Computed values

DFT (PBEsol) run on NaLiAg2HfS4 in P-42m, +1% biaxial strain in the (001) plane (remark: without LO-TO splitting) finished: highest zone-center phonon = 432 cm-1
DFT (PBEsol) run on Nb₄Hf in C2/m, no. 12 (remark: without LO-TO splitting) finished: highest zone-center phonon = 176 cm-1
PBEsol0+SOC run on Sr₄Ba₃O₇ in Immm, no. 71 finished: calculated smallest direct gap = 4.428 eV
r2SCAN+rVV10 run on SnCuSeS₂ in C2/m, no. 12 finished: mean distance from the Cu site to its 4 nearest neighbours = 2.390 Å
DFT (r2SCAN) run on Cu₂CoLa in R3m, no. 160 finished: formation energy = 0.02 eV/atom
DFT (r2SCAN) run on AlTiIrNb in F-43m, no. 216 (remark: not the ground state) finished: formation energy = -0.59 eV/atom
TASK run on NiSrH₆ in R-3m, no. 166 finished: hole mass (harmonic mean over directions) = 0.585 m_e
DFT (LDA) run on SnSi11 in P3m1, on the lattice of GeSi11 finished: calculated band gap = 0.00 eV
DFT (r2SCAN) run on ScNi4Au in F-43m finished: lattice constant a = 6.755 Å, density = 10.27 g/cm³, mean distance to the nearest neighbour = 2.521 Å [measured: a = 6.828 Å (MgSnCu4 type, X-ray powder diffraction)]
DFT (r2SCAN) run on AlPd₂V in Fm-3m, no. 225 (remark: not the ground state) finished: density of states within about 0.2 eV of the Fermi level = 0.721 states/eV per atom, mean Fermi velocity = 4.022 10⁵ m/s, spin polarisation near the Fermi level = 34.23 %, largest spin moment on one atom = 2.063 μB
DFT (PBEsol) run on ZnMg₃Cd₂Te₆ in P1, no. 1 finished: formation energy = -0.60 eV/atom
HISS run on CrNb₃C₄ in Pm-3m, no. 221, under biaxial strain of +2% in the (001) plane finished: volume = 11.0 Å³/atom
LDA+U run on infinite-layer NiLaO₂ (remark: doubtful) finished: volume = 12.6 Å³/atom
AM05 run on Al2WO6 in P-31m, -2.4% biaxial strain in the (0001) plane finished: mean electronic relative permittivity = 5.262, long-wavelength refractive index (mean over directions) = 2.294, birefringence (extraordinary less ordinary index) = 0.241
hybrid DFT (HSE06) run on Sn₂Pb₂SeTe₃ in R3m, no. 160, under biaxial strain of +1% in the (0001) plane finished: lattice constant a = 4.528 Å, lattice constant c = 43.65 Å, density = 7.159 g/cm³, mean distance to the nearest neighbour = 3.157 Å, strain normal to the (0001) plane = -1.515 %
BEEF-vdW run on Sc₂As₂STe₅ in R3m, no. 160 finished: calculated smallest direct gap = 0.894 eV
DFT (PBEsol) run on CuPdSr₂P₂ in P-6m2, no. 187 finished: formation energy = -0.95 eV/atom
PET-OMat-S (machine-learned potential) run on ReTi₂V₉ in Cmmm, no. 65, under biaxial strain of +1% in the (010) plane (remark: without LO-TO splitting) finished: highest zone-center phonon = 262 cm-1
hybrid DFT (HSE06) run on ordered GeS₀.₅Te₀.₅ in Cm, no. 8, (001) plane strained biaxially by +1%, remaining dimensions unchanged finished: calculated smallest direct gap = 1.166 eV, energy relative to the unstrained cell = 1.184 meV/atom, mean in-plane stress, positive in tension = 0.753 GPa
DFT (LDA) run on GaInSe₂I₂ in Cm, no. 8 finished: hole mass (harmonic mean over directions) = 0.475 m_e
PET-OMat-S (machine-learned potential) run on GaInNb₄Hf₄ in Cmmm, no. 65 finished: formation energy = -0.16 eV/atom
HISS run on HgPtW in P4/nmm, no. 129 finished: calculated band gap = 0.00 eV
DFT (PBEsol) run on HfLi₂N₂ in P-3m1, no. 164 finished: static dielectric constant = 31.4
M06 run on Ca5Se4Te in I4/m, -3% biaxial strain in the (001) plane, other dimensions held finished: calculated band gap = 3.55 eV
DFT (PBEsol) run on Nb₂Ta₂AsN₃ in Pmm2, no. 25 finished: density of states within about 0.2 eV of the Fermi level = 0.117 states/eV per atom
PBE0 run on ordered Sc₀.₅Al₀.₅N in R3m, no. 160, at 12 GPa finished: calculated band gap = 4.95 eV
OFR2 run on Ni₅Nb in P-62m, no. 189 finished: formation energy = -0.18 eV/atom
DFT (r2SCAN) run on In₆PAs₂Sb₃ in P3m1, no. 156 (remark: without LO-TO splitting) finished: highest zone-center phonon = 304 cm-1
DFT (r2SCAN) run on InAg₂Lu in Fm-3m, no. 225, at the lattice parameters of ScAg₂In finished: electron-phonon coupling constant λ = 0.322, electrons' mean free path at 300 K = 10.36 nm
DFT (r2SCAN) run on Sn₂Au₂Sr in I4/mmm, no. 139 finished: density = 9.425 g/cm³, mean distance to the nearest neighbour = 2.920 Å, lattice constant a = 4.600 Å, lattice constant c = 11.97 Å, mean distance from the Sn site to its 4 nearest neighbours = 2.823 Å
CHGNet 0.3.0 (machine-learned potential) run on Au₂S in Pn-3m, no. 224, +1.6% [111] uniaxial strain finished: volume = 26.0 Å³/atom [measured: unstrained Au2S (Pn-3m): volume = 21.09 Å³/atom (diffraction)]
DFT (r2SCAN) run on ScLuSe₂O₆F₂ in Pm, no. 6 finished: formation energy = -2.50 eV/atom